Computed values

When rhombohedral K₃Pd₈Hg [R3m] (species: H2 O2) is calculated with r2SCAN meta-GGA, the exothermicity of the H₂ uptake reaction is 1.53 eV per molecule, the first-step H₂ uptake by mass is 0.09 %, the exothermicity of the O₂ uptake reaction is 6.31 eV per molecule and the first-step O₂ uptake by mass is 0.8 %.
We ran r2SCAN meta-GGA on tetragonal Zn₂GeS₄ [I4̄2m] and found that its formation energy per atom is -0.73 eV atom⁻¹.
When monoclinic PrCuS₂ [P2₁/c] is calculated with r2SCAN+rVV10, the incompressibility is 82 GPa.
Experiment gives K2CuVSe4 (Fddd) a volume of 27.39 Å³/atom (293 K, diffraction). We ran r2SCAN+rVV10 on orthorhombic K₂CuVSe₄ [Fddd] and found that its volume per atom is 26.7 Å^3/atom.